Ag1 Se3 Sn2 Te1 (space group R-3m), neutral Te antisite on the Sn site (next to 6 Se), supercell of 28 atoms by r2SCAN meta-GGA => average outward displacement of the defect's nearest neighbors 0.011 Å, displacement d_max of the most displaced host atom 0.126 Å
Cr1 Mo2 N2 Ta1 (space group P4mm), Nb incorporated on the Ta sublattice, 1/4 substitution by MS0 (remark: doubtful: it includes the strain energy of another functional's geometry) => substitution energy -0.12 eV
Al1 Hf1 Ni1 (space group P-62m) by WC => D(E) averaged from about 0.4 eV below to about 0.4 eV above EF 0.474 states/eV per atom
TiNbGe (space group P4/nmm), Mg substituting for Ti, 1 in 8 by r2SCAN meta-GGA => substitution energy 1.69 eV
Cu3 Ir4 O12 (space group Im-3), neutral Cu antisite on the Ir site, 38-atom simulation cell, with respect to the elemental phases by DFT (PBEsol) => formation energy E_f 0.62 eV
Co1 Fe5 Pd3 Pt1 (space group Pmm2) by PET-OMat-S (machine-learned potential) => cell volume per atom 13.4 Å³/atom
Ge3 Sc1 Si3 Y1 (space group C2/m) by HSE06 hybrid DFT => enthalpy of formation -0.37 eV per atom
Ba4Pt4Ga6SnPb (space group P1) by r2SCAN meta-GGA => cell volume per atom 24.9 Å³/atom
Pb4 Se4 Sn1 Te1 (space group Cm) by r2SCAN meta-GGA => enthalpy of formation -0.59 eV per atom
C6NH6Br3 (space group P21/m), neutral H monovacancy (site 3 of 5), supercell of 32 atoms by r2SCAN+D4 => net μ_spin per cell 1 μ_B, largest on-site spin moment 0.508 μ_B
Ge2 Pd1 Pt2 Si1 Ti3 (space group Amm2) by r2SCAN-L => cell volume per atom 15.5 Å³/atom
CdF2 (cadmium(II) fluoride) (space group P42/mnm), (110) facet, film thickness 10.8 Å by HSE06 hybrid DFT => calculated direct gap Eg,dir 4.475 eV; vs measured: bulk CdF2 (Fm-3m): smallest direct gap 8.7 eV
BaCaAs2 (space group P-6m2) by DFT (PBEsol) => second-order elastic constant C44 28.62 GPa, νH 0.264, polycrystalline longitudinal sound velocity 4.098 km/s, transverse acoustic velocity vT in polycrystalline form 2.321 km/s, ΘD (elastic) 246.2 K
ordered W0.5Mo0.5S2 (space group Cm), Nb incorporated on the Mo sublattice (site 1 of 2), 1/6 substitution by r2SCAN+D3(BJ)-ATM (remark: doubtful) => net μ_spin per cell 0.140 μ_B, largest on-site spin moment 0.029 μ_B
As4 Mo1 P4 Ta3 (space group Cm), Nb incorporated on the Ta sublattice (next to 5 As, 3 P and 3 Ta), 1/9 substitution by r2SCAN meta-GGA => substitution energy -0.16 eV
PuH3 (space group P63/mmc), Y substituting for Pu, 1 in 6 by r2SCAN meta-GGA (remark: not the ground state) => substitution energy -0.49 eV
Mg8ScPt6 (space group R-3), (10-11) surface, 12.3 Å film by DFT (PBEsol) => surface energy γ 1.29 J/m²
HfGeO4 (hafnium germanate) (space group C2/c), N incorporated on the O sublattice, 1/16 substitution by DFT (PBEsol) (remark: doubtful: it relaxed to a cell whose proportions differ from the given one's by over 8%) => net μ_spin per cell 1 μ_B, largest on-site spin moment 0.508 μ_B
Ge6 S3 Se1 Te2 (space group P1), Sb incorporated on the Te sublattice (site 1 of 2), 1/4 substitution by AM05 (remark: doubtful: it includes the strain energy of another functional's geometry) => substitution energy 0.62 eV
Zr3Zn4Se (space group I4/mcm), S substituting for Se, 1 in 4 by SevenNet-l3i5 (machine-learned potential) => substitution energy -0.60 eV
La2W2O9 (space group P-1), Sc substituting for La (site 1 of 2), 1 in 4 by HSE06 hybrid DFT => calculated maximum gap around the Fermi energy 4.511 eV, calculated energy of the lowest unoccupied state relative to the highest occupied state 4.511 eV
Ga2 Ge1 O5 (space group Pnnm), Be incorporated on the Ge sublattice, 1/4 substitution by r2SCAN meta-GGA => unit cell dimension a 8.012 Å, b-axis lattice constant 8.285 Å, c lattice constant 5.837 Å, doped-site bond distance d_avg, averaged over the 4 nearest neighbours 1.627 Å, ΔV_atom/V_atom -1.449 %
CaCoGa4 (space group Pmma), (001) surface, 20.3 Å film by SG4 => D(E) averaged from about 0.2 eV below to about 0.2 eV above EF 0.438 states/eV per atom
Au2 Ni1 Sb6 (space group P-31m), neutral interstitial Xe atom, supercell of 27 atoms by rev-vdW-DF2 => D(E) averaged from about 0.4 eV below to about 0.4 eV above EF 0.446 states/eV per atom